Simulation summary

r²SCAN+rVV10 predicts that BaMn2As2 (I4/mmm) (remark: doubtful: the average over energy may be far from the value at the Fermi level itself, and can even change the other way) has a density of states within about 0.4 eV of the Fermi level of 0.082 states/eV per atom.
DFT (PBEsol) predicts that the (110) surface plane of V2ZnAl (P4/mmm) (t_film = 5.5 Å) has a work function of 4.30 eV.
DFT (PBE) gives a sheet of TiCl3 a lattice constant a of 6.097 Å and a height between the outermost atoms of 2.819 Å.
r²SCAN+D3(BJ) gives neutral molybdenum on the niobium site (Mo_{Nb}) in NbMoSe4 (P-6m2) (24-site supercell, all Δμ = 0 relative to the elemental phases) a formation energy of 0.60 eV.
MACE-MPA-0+D3(BJ) (machine-learned potential) gives SnGe2SiO8 (Pmmm) a formation energy of -2.03 eV per atom.
r2SCAN meta-GGA predicts that the (100) surface plane of ordered Ga0.8Al0.2Sb (Imm2) (t_film = 6.6 Å) has a mean distance to the nearest neighbour of 2.653 Å, a distance between the film's outermost nuclei of 4.866 Å and a shortest distance between two atoms of 2.639 Å.
When MgGeN2 (Pna21) is measured, the band gap is 4.28 eV (film, optical transmittance). HSE06@PBE predicts that the (100) surface plane of orthorhombic MgGeN2 (t_film = 5.6 Å) has a theoretical band gap of 2.61 eV.
MACE-MPA-0+D3(BJ) (machine-learned potential) gives the (11-20) surface plane of ilmenite-type MgSnO3 (t_film = 10.5 Å) a surface energy of 1.84 J/m².
r²SCAN+rVV10 predicts that the (110) surface plane of FeCoB (Fmmm) (t_film = 7.1 Å) has a magnetic moment of 1.23 μB per atom.
DFT (PBE) predicts that the (100) surface plane of NbMoAs2 (Imm2) (t_film = 6.7 Å) has a theoretical band gap of 0.00 eV.
PET-OMAD-S+D3(BJ) (machine-learned potential) gives a 2D sheet of BP a mean in-plane Young's modulus of the sheet of 130.8 N/m.
DFT (PBEsol) gives the (100) surface plane of NiFe (Pmmn) (t_film = 3.8 Å) a mean distance to the nearest neighbour of 2.355 Å, a distance between the film's outermost nuclei of 2.362 Å and a shortest distance between two atoms of 2.311 Å.
r²SCAN+D3(BJ)-ATM gives chlorine incorporated on the sulfur sublattice (Cl_{S}) (site 3 of 3) in W2Mo3S3Se7 (Cm) (substituted fraction x = 1/6) (remark: doubtful: the moment doesn't fit the electron count, so bands are partly filled on this k-mesh) a net spin moment of the cell of 0.799 μB and a largest spin moment on one atom of 0.457 μB.
r²SCAN+D4 predicts that Ca2Mg2CdCuS6 (P31m) (remark: doubtful) has a density of states within about 0.4 eV of the Fermi level of 0.326 states/eV per atom.
DFT (PBE) gives Al3InO6 (R3) a static dielectric constant of 12.5.
WC gives the (110) surface of PbGe (F-43m) (6.8 Å film) (remark: doubtful: it includes the strain energy of another functional's geometry) a surface energy of 0.55 J/m².
optB88-vdW predicts that Ti2ZnSi (Pmmm) (remark: doubtful: it includes the strain energy of another functional's geometry) has a formation energy of -0.38 eV per atom.
DFT-LDA gives the (100) surface plane of Co2Sb (P4/nmm) (t_film = 5.6 Å) a magnetic moment of 0.74 μB per atom.
PET-MAD-S 1.6 (machine-learned potential) predicts that the (11-20) surface of AuCuSn2 (P-3m1) (6.5 Å film) has a surface energy of 0.83 J/m².
DFT (PBE) gives a neutral missing phosphorus atom (V_{P}) (next to 3 Al and 1 In) in In2AlP3 (P3m1) (supercell size: 24 atoms) (remark: doubtful: the moment doesn't fit the electron count, so bands are partly filled on this k-mesh) a net spin moment of the cell of 0.778 μB and a largest spin moment on one atom of 0.045 μB.
Experimentally, ZnSe2 (Pa-3) has a = 6.29 Å (pyrite, synthesized under high pressure). DFT (PBEsol) gives pyrite-type ZnSe2 (Pa-3) a lattice constant a of 6.233 Å.
PW91 gives the (10-11) surface plane of AgAl (R-3m) (t_film = 10.2 Å) a work function of 3.81 eV.
PET-MAD-S 1.6 (machine-learned potential) predicts that Pd2InAs (Pmn2_1) has a volume of 17.7 Å³ per atom.
PBE+D3(BJ) gives a 2D sheet of ordered Hf0.25Zr0.75S2 (P-3m1) (2-layer) an electron affinity of 5.36 eV.